Simulation summary

At the r²SCAN level, Cu₄W in I4/m, tetragonal shows a formation energy per atom of 0.40 eV atom⁻¹. Experiment gives CO2 (alpha-CO2 (cubic), Pa-3) a highest zone-centre phonon of 2344 cm⁻¹ (film, 65 K, infrared transmission spectroscopy). According to r²SCAN, carbon dioxide in P2₁/c, monoclinic (remark: without LO-TO splitting) has an ω_max(Γ) of 1422 cm-1. According to EAM (force field), MoPt3 in R-3m has a second-order elastic constant C44 of 37.91 GPa, a Voigt-Reuss-Hill Poisson ratio ν_VRH of 0.409, a longitudinal wave velocity of the polycrystalline aggregate of 3.969 km s⁻¹, a transverse sound velocity vt of the polycrystalline aggregate of 1.557 km s⁻¹ and a Debye characteristic temperature from elastic data of 212.2 K. At the PET-OMAD-S (machine-learned potential) level, TaLiS₃ in Pnma, orthorhombic (+2% biaxial strain in the (010) plane) shows a cell volume per atom of 18.3 A^3/atom. At the LDA level, FeRuP₄ in P2/m, monoclinic shows a theoretical Eg of 0.21 eV. At the PBEsol level, In₄Cu₅ in I4/mmm, tetragonal shows a DOS within ~0.2 eV of EF of 0.351 states/eV per atom. At the evGW0@PBEsol level, Al₃Ga₃Sb₂PAs₃ in Cm, monoclinic (-1.5% uniaxial strain along [100]) shows a theoretical Eg of 1.20 eV. According to r²SCAN0, CrLiS₂ in P-3m1, trigonal (remark: not the ground state) has a net magnetization of 0.75 Bohr magnetons per atom.